First-principles data

Crystal & Symmetry & Case & Method & Calculated Eg (direct) [eV] & lab value \\
\hline
cubic boron arsenide & F-43m & +1% uniaxial strain along [001] & WC & 3.202 & unstrained BAs (zinc blende, F-43m): smallest direct gap = 4.12 eV (300 K, spectroscopic ellipsometry) \\